Calculations on tetragonal AgCuSiTe$_4$Zn (I-4, no. 82) with GGA-PBEsol (remark: without LO-TO splitting) yield a top optical phonon of 337 cm-1.

Calculations on MgHg3S4 (P3m1) with GGA-PBEsol (remark: without LO-TO splitting) yield a top optical phonon of 339 cm-1.

Calculations on orthorhombic MoNbSi$_2$ (Imm2, no. 44) with GGA-PBEsol (remark: without LO-TO splitting) yield a top optical phonon of 414 cm-1.

Calculations on trigonal MgS$_5$SeZn$_5$ (P3m1, no. 156) with GGA-PBEsol (remark: without LO-TO splitting) yield a top optical phonon of 392 cm-1.

Calculations on tetragonal calcium tungsten oxide (I4$_1$/a, no. 88) (+3% [001] uniaxial strain) with GGA-PBEsol (remark: without LO-TO splitting) yield a top optical phonon of 905 cm-1. Experimentally, unstrained CaWO4 (scheelite, I41/a) has a highest zone-centre phonon of 912 cm⁻¹ (quoted from earlier observation).

Calculations on RuRh2In (Fm-3m) with GGA-PBEsol (remark: without LO-TO splitting) yield a top optical phonon of 191 cm-1.

With BEEF-vdW, we obtain for Mo2IrNi (Pmmm) (remark: without LO-TO splitting) a top optical phonon of 233 cm-1.

Calculations on tetragonal As$_6$Hf$_4$PbSn (I-42m, no. 121) ((100)-plane biaxial strain: +0.8%) with GGA-PBEsol (remark: without LO-TO splitting) yield a top optical phonon of 240 cm-1.

Calculations on orthorhombic nickel sulfarsenide (Pmn2$_1$, no. 31) with GGA-PBEsol (remark: without LO-TO splitting) yield a top optical phonon of 352 cm-1.

With r²SCAN, we obtain for tetragonal Br$_2$Cl$_4$Fr$_2$KSc (I4/mmm, no. 139) (remark: without LO-TO splitting) a top optical phonon of 300 cm-1.

With GGA-PBEsol, we obtain for hexagonal Ba$_2$CuGe$_2$Zn (P-6m2, no. 187) (remark: without LO-TO splitting) a top optical phonon of 201 cm-1.

Calculations on rhombohedral CaPt$_3$SrZn (R3m, no. 160) (+0.75% [1-100] uniaxial strain) with GGA-PBEsol (remark: without LO-TO splitting) yield a top optical phonon of 227 cm-1.

With GGA-PBEsol, we obtain for orthorhombic Pt$_2$Ta (Immm, no. 71) (at 12 GPa) (remark: without LO-TO splitting) a top optical phonon of 187 cm-1.

With PET-OMat-S+D3(BJ) (machine-learned potential), we obtain for triclinic AlNaP$_2$S$_3$Se$_3$ (P1, no. 1) (remark: without LO-TO splitting) a top optical phonon of 530 cm-1.

With GGA-PBEsol, we obtain for trigonal Al$_2$GaN$_3$ (P-3m1, no. 164) (+2.4% [0001]/[1-100] shear strain) (remark: without LO-TO splitting) a top optical phonon of 764 cm-1.

Calculations on cubic AuSbSr$_2$ (Fm-3m, no. 225) with GGA-PBEsol (remark: without LO-TO splitting) yield a top optical phonon of 121 cm-1.

With r²SCAN, we obtain for monoclinic Cd$_4$S$_3$SeTe$_2$Zn$_2$ (C2, no. 5) ((001)-plane biaxial strain: -3%) (remark: without LO-TO splitting) a top optical phonon of 296 cm-1.

With HSE, we obtain for Al2BiSbTe4 (P2/m) (remark: without LO-TO splitting) a top optical phonon of 247 cm-1.

With PET-OMat-S (machine-learned potential), we obtain for ferroelectric LN (R3c, no. 161) ((11-20)-plane biaxial strain: -0.5%) (remark: without LO-TO splitting) a top optical phonon of 854 cm-1. Experiment gives unstrained LiNbO3 (R-3) a highest zone-centre phonon of 738 cm⁻¹ (powder, Raman scattering).

Calculations on tetragonal Ge$_2$PdYZn (I-4m2, no. 119) with HSE (remark: without LO-TO splitting) yield a top optical phonon of 282 cm-1.

With HSE, we obtain for trigonal Hf$_2$N$_3$Na (P-3m1, no. 164) ((0001)-plane biaxial strain: +1%) (remark: without LO-TO splitting) a top optical phonon of 646 cm-1.

Calculations on orthorhombic O$_8$Pb$_2$SiSn (Immm, no. 71) with PET-OMAD-S (machine-learned potential) (remark: without LO-TO splitting) yield a top optical phonon of 732 cm-1.

With PET-OMat-S (machine-learned potential), we obtain for tetragonal Fe$_5$Li (P4/mmm, no. 123) (remark: without LO-TO splitting) a top optical phonon of 372 cm-1.

Calculations on trigonal Ge$_4$Pb$_3$Sn (P3m1, no. 156) with LDA (remark: without LO-TO splitting) yield a top optical phonon of 250 cm-1.